First-principles data

formula  space group  experimental value  theory  remark  highest zone-center phonon [cm-1]
wurtzite CdTe  P63mc  CdTe (F-43m): highest zone-centre phonon 141 cm⁻¹ (Raman scattering)  PBE  without LO-TO splitting  138